We ran r2SCAN on RuW2NbO8 [Cmmm] (at 12 GPa) and found that its V/N is 10.8 Å³/atom.
When A15 Ti3Sb (under uniaxial strain of -2.4% in the [001] direction) is calculated with PBE, the V/N is 17.6 Å³/atom. Experimentally, unstrained Ti3Sb (Pm-3n) has a volume of 17.76 Å³/atom (diffraction).
We ran LDA on LiNaTe [P4/nmm] and found that its V/N is 23.3 Å³/atom. When LiNaTe (Pnma) is measured, the volume is 25.07 Å³/atom (diffraction).
When InAgO [Cmme] is calculated with PBEsol, the V/N is 17.9 Å³/atom.
We ran MACE-MPA-0 (machine-learned potential) on orthorhombic platinum monogermanide (biaxial ε_∥ = +1.6%, (001) plane) and found that its V/N is 17.0 Å³/atom. When unstrained PtGe (Pnma) is measured, the volume is 16.08 Å³/atom (diffraction).
When Nb3TaC4 [Pmm2] (biaxial ε_∥ = +1.2%, (100) plane) is calculated with PET-MAD-S 1.6 (machine-learned potential), the V/N is 11.8 Å³/atom.
When ZnMgS2 [P-4m2] is calculated with PBEsol, the V/N is 20.8 Å³/atom.
When TaSiC2 [P3m1] is calculated with PET-MAD-S 1.6 (machine-learned potential), the V/N is 12.2 Å³/atom.
When Mg2SnO4 (magnesium orthostannate) [P-3m1] is calculated with rigid-ion Morse (force field), the V/N is 12.4 Å³/atom.
When FeMgCaH6 [F-43m] (biaxial ε_∥ = +1.5%, (110) plane) is calculated with PBE, the V/N is 8.7 Å³/atom.
When rock salt sodium bromide [Fm-3m] (at 2 gigapascals) is calculated with PBE, the V/N is 25.3 Å³/atom. When NaBr (Fm-3m) at ambient pressure is measured, the volume is 26.65 Å³/atom (305 K, diffraction).
When Ir2ThSi2 [P4/nmm] (biaxial ε_∥ = +3%, (001) plane) is calculated with PBEsol, the V/N is 17.5 Å³/atom.
We ran PBEsol on Sr2HfZrO6 [I4/m] and found that its V/N is 13.6 Å³/atom.
When RhCuAl4 [P4/mmm] (at 5 GPa) is calculated with PET-OMat-S (machine-learned potential), the V/N is 16.0 Å³/atom.
When AlCuAg [Imm2] (at 3 gigapascals) is calculated with PBEsol, the V/N is 13.9 Å³/atom.
When CuAg3I4 [R-3m] is calculated with GFN1-xTB (tight binding), the V/N is 27.7 Å³/atom.